{"compound": "Ta3W2Ru", "space_group": "P4/mmm", "system": "(101) surface, 12.1 Å film", "method": "HSE06", "density of states within about 0.2 eV of the Fermi level [states/eV per atom]": 0.535}
{"compound": "As1 Hf1 Pd1", "space_group": "No. 189", "method": "HSE06", "calculated band gap [eV]": 0.00}
{"compound": "Co1 Mn1 O4", "space_group": "No. 74", "method": "HSE06", "remark": "doubtful", "calculated band gap [eV]": 2.57}
{"compound": "hexagonal delafossite YCuO2", "method": "HSE03", "calculated widest gap near the Fermi level [eV]": 3.736, "calculated gap between filled and empty levels [eV]": 3.736, "experiment": "YCuO2 (phase not stated): optical gap 3.5 eV"}
{"compound": "β-silicon nitride", "system": "substitutional Al on the Si site, 1 in every 12 substituted", "method": "PBEsol", "remark": "doubtful: the moment doesn't fit the electron count, so bands are partly filled on this k-mesh", "net spin moment of the cell [μB]": 0.776, "largest spin moment on one atom [μB]": 0.129}
{"compound": "dihafnium sulfide (Hf2S)", "space_group": "No. 194", "system": "substitutional Ir on the Hf site, 1 in every 16 substituted", "method": "HSE06", "remark": "doubtful: it includes the strain energy of another functional's geometry", "substitution energy [eV]": 0.82}
{"compound": "Cr1 Pt5", "space_group": "No. 123", "system": "(101) slab, 10.6 Å slab", "method": "MGGAC", "density of states within about 0.2 eV of the Fermi level [states/eV per atom]": 0.987, "spin polarisation near the Fermi level [%]": 30.48, "largest spin moment on one atom [μB]": 3.457}
{"compound": "Mo1 Pt4", "space_group": "No. 139", "method": "WC", "remark": "doubtful: it includes the strain energy of another functional's geometry", "formation energy [eV/atom]": -0.21}
{"compound": "Ca1 Ga4 Ni1 Pd2", "space_group": "No. 166", "system": "(10-10) slab, 4.8 Å slab", "method": "PBEsol", "mean distance to the nearest neighbour [Å]": 2.518, "distance between the film's outermost nuclei [Å]": 4.186, "shortest distance between two atoms [Å]": 2.354}
{"compound": "Zr8Pt2In3Ga3", "space_group": "I4/mmm", "method": "r²SCAN+D3(BJ)+SOC", "remark": "doubtful: the cells may differ in a second way, such as a distortion that only some of them made, so their differences needn't come from the stated change", "density of states within about 0.4 eV of the Fermi level [states/eV per atom]": 0.637}
{"compound": "ordered In0.5Ga0.375Al0.125Sb", "space_group": "No. 8", "system": "neutral In antisite on the Ga site (site 3 of 3), 32-atom supercell", "method": "LDA", "calculated gap between filled and empty levels [eV]": 0.000}
{"compound": "YSc2Rh3", "space_group": "P4/mmm", "system": "neutral Rh-on-Y antisite, 24-atom cell, from the pure elements", "method": "r2SCAN", "formation energy [eV]": 1.95}
{"compound": "Sr1 Te3", "space_group": "No. 113", "system": "substitutional Bi on the Te site (4-fold site), 1 in every 24 substituted", "method": "HSE06", "calculated widest gap near the Fermi level [eV]": 0.837, "calculated gap between filled and empty levels [eV]": 0.000}
{"compound": "Mn2 Pd5 Sb1", "space_group": "No. 55", "system": "neutral Sb antisite on the Mn site, 32-atom supercell", "method": "PBEsol", "mean outward shift of the defect site's first shell of neighbours [Å]": 0.046, "largest shift of a host atom [Å]": 0.131}
{"compound": "Ni2 Si2 Sr1", "space_group": "No. 139", "system": "(101) slab, 11.2 Å slab", "method": "rMS-RPBEl", "density of states within about 0.2 eV of the Fermi level [states/eV per atom]": 0.611}
{"compound": "Ca1 Ni2 O5", "space_group": "No. 59", "system": "substitutional Cu on the Ni site, 1 in every 8 substituted", "method": "HSE06", "substitution energy [eV]": 1.95}
{"compound": "ruthenium trioxide (RuO3)", "space_group": "No. 182", "system": "(11-20) slab, 4.7 Å slab", "method": "HSE06", "remark": "doubtful", "electron affinity [eV]": 6.55}
{"compound": "Tl2Fe3S4", "space_group": "C2/m", "system": "neutral Fe vacancy (site 1 of 2), 36-atom cell", "method": "r2SCAN", "density of states within about 0.4 eV of the Fermi level [states/eV per atom]": 0.440, "spin polarisation near the Fermi level [%]": 10.02, "net spin moment of the cell [μB]": 39.99, "largest spin moment on one atom [μB]": 3.335}
{"compound": "Ca1 In2 N2 Zn1", "space_group": "No. 74", "method": "r2SCAN", "formation energy [eV/atom]": -0.15}
{"compound": "2H-tungsten telluride", "system": "substitutional Ce on the W site, 1 in every 8 substituted", "method": "HSE06", "calculated widest gap near the Fermi level [eV]": 0.218, "calculated gap between filled and empty levels [eV]": 0.000, "experiment": "WTe2 (Pmn21): band gap 0.07 eV (nanostructure, 1 layer, micro-focus laser ARPES at 30-40 K)"}
{"compound": "Co1 Si2 Ti3", "space_group": "No. 58", "system": "(001) slab, 11.2 Å slab", "method": "AM05", "remark": "doubtful: it includes the strain energy of another functional's geometry", "surface energy [J/m2]": 2.71}
{"compound": "NiAs-type palladium monotelluride", "system": "substitutional Br on the Te site, 1 in every 16 substituted", "method": "optB88-vdW", "density of states within about 0.4 eV of the Fermi level [states/eV per atom]": 0.546}
{"compound": "Cu1 K1 Te1", "space_group": "No. 187", "system": "(11-20) slab, 19.7 Å slab", "method": "HISS", "ionization potential [eV]": 4.38}
{"compound": "Co3 W1", "system": "film with its surfaces parallel to the (100) planes, approximately 8 Å in thickness, {0001}-oriented with respect to the parent hexagonal axes", "method": "LDA", "magnetic moment [μB/atom]": 0.38}
{"compound": "Nb2 S8 Ta1 W1", "space_group": "No. 25", "method": "TASK", "density of states within about 0.4 eV of the Fermi level [states/eV per atom]": 0.459}
{"compound": "Ge1 O8 Sr1 V2", "space_group": "No. 12", "method": "OFR2", "remark": "doubtful: it includes the strain energy of another functional's geometry", "formation energy [eV/atom]": -2.45}
{"compound": "O4 Ta1 W1", "space_group": "No. 31", "system": "(100) slab, 8.3 Å slab", "method": "HSE12s+SOC", "work function [eV]": 3.28}
{"compound": "B2 nickel monoaluminide", "system": "substitutional Si on the Ni site, 1 in every 16 substituted", "method": "MACE-MPA-0 (machine-learned potential)", "substitution energy [eV]": 2.25}
{"compound": "As1 Ca1 H1 Mn1", "space_group": "No. 129", "system": "(100) slab, 5.7 Å slab", "method": "r2SCAN", "remark": "doubtful", "surface energy [J/m2]": 1.00}
{"compound": "Ag2 F6 Ir1", "space_group": "No. 162", "system": "substitutional Hg on the Ag site, 1 in every 6 substituted", "method": "LDA", "density of states within about 0.4 eV of the Fermi level [states/eV per atom]": 0.666, "spin polarisation near the Fermi level [%]": -25.94, "net spin moment of the cell [μB]": 1.986, "largest spin moment on one atom [μB]": 0.423}
{"compound": "VB3", "space_group": "R-3m", "system": "(11-20) surface, 5.8 Å film", "method": "r2SCAN", "surface energy [J/m2]": 3.30}
{"compound": "Al1 La2 Pd6", "space_group": "No. 166", "system": "(0001) slab, 11.6 Å slab", "method": "r2SCAN", "work function [eV]": 4.13}